Calculated properties

| formula | space group | case | experiment | method | remark | result |
|---|---|---|---|---|---|---|
| CsNdO2 | R-3m, no. 166 | - | CsNdO2 (P63/mmc): volume 20.03 Å³/atom (diffraction) | GGA-PBEsol | - | atomic volume 19 Å³ per atom |
| Ti3Nb3C4N2 | P4mm, no. 99 | - | - | HSE | - | formation energy from the elements -1.1 eV per atom |
| SrCO3 | R3m, no. 160 | +0.75% uniaxial strain along [0001] | unstrained SrCO3 (Pnma): density 3.7 g/cm³ (288 to 298 K) | HSE | - | lattice parameter along the a axis 5.133 Å; lattice parameter c 8.682 Å; crystal density 3.713 g/cm^3; average nearest-neighbor distance 1.539 Å; shortest center-to-vertex distance in the Sr coordination polyhedron 2.558 Å; longest Sr bond length in the first coordination shell 2.749 Å |
| TiRu2RhAl2 | Cmmm | - | - | GGA-PBEsol | - | lowest Γ-point phonon frequency excluding acoustic modes (imaginary reported as negative) 134.9 cm-1 |
| gray Se | - | +0.75% uniaxial strain along [1-100] | - | HSE06+D3 | - | lowest Γ-point phonon frequency excluding acoustic modes (imaginary reported as negative) 85.72 cm-1 |
| 1T-SnSe2 | P-3m1 | at 2 GPa | - | r2SCAN+D3(BJ) | without LO-TO splitting | ω_max(Γ) 254 cm-1 |
| RuPdZnGa | F-43m, no. 216 | - | - | MACE-MPA-0 (machine-learned potential) | - | lowest Γ-point phonon frequency excluding acoustic modes (imaginary reported as negative) 151.2 cm-1 |
| TiCu2Si | P4/mmm | - | - | HSEsol | without LO-TO splitting | ω_max(Γ) 422 cm-1 |
| SrClBr | R-3m, no. 166 | on the lattice of BaClBr | - | HSE | - | calculated bandgap energy 5.4 eV |
| Ta2AgCu5 | P4/mmm | - | - | BEEF-vdW | - | atomic volume 14 Å³ per atom |
| CdNb2O6 | C2/m, no. 12 | - | - | GGA-PBEsol | - | formation energy from the elements -2.4 eV per atom |
| TiWS2Te2 | P-6m2 | -1% uniaxial strain along [11-20] | - | optB88-vdW | - | largest local magnetic moment (spin contribution) 0.113 μ_B |
| Cd4Pd2GaAl | P-6m2, no. 187 | on the lattice of Mg4Pd2GaAl | - | r2SCAN-L | - | D(E) averaged from about 0.2 eV below to about 0.2 eV above EF 0.227 states/eV per atom |
| VMnIrNi | Pmmm, no. 47 | +2% uniaxial strain along [100] | - | r²SCAN | doubtful | lowest Γ-point phonon frequency excluding acoustic modes (imaginary reported as negative) 148.8 cm-1 |
| ScGa2AlN4 | P-4m2 | -3% biaxial strain in the (110) plane, other dimensions held | - | GGA-PBEsol | - | strain energy 28.39 meV atom⁻¹; mean biaxial stress (tension positive) -13.07 GPa |
| Sc3ZnAl2 | P4/mmm | +1.5% biaxial strain in the (110) plane | - | HSE | without LO-TO splitting | ω_max(Γ) 277 cm-1 |